rev-vdW-DF2 predicts that GeBi2Sb2Se7 in P-3m1 has a theoretical density of 6.587 g/cc, a mean distance to the closest neighbouring atom of 2.864 Å, an a-axis lattice constant of 4.094 Å, a cell parameter along the c axis of 22.35 Å and an average Se-site bond length (first coordination sphere) of 2.926 Å.

DFT (LDA) predicts that K2OsBr6 in Fm-3m has a volume per atom of 27.3 A^3/atom. Experiment gives it a volume of 30.35 Å³/atom (diffraction).

PET-OMat-S (machine-learned potential) predicts that BaCaCd4Sb4 in P2/m (+3% uniaxial strain along [010]) has a volume per atom of 32.0 A^3/atom.

DFT (r2SCAN) gives La2SnN2S2 in P-6m2 (at 1 GPa) a volume per atom of 20.3 A^3/atom.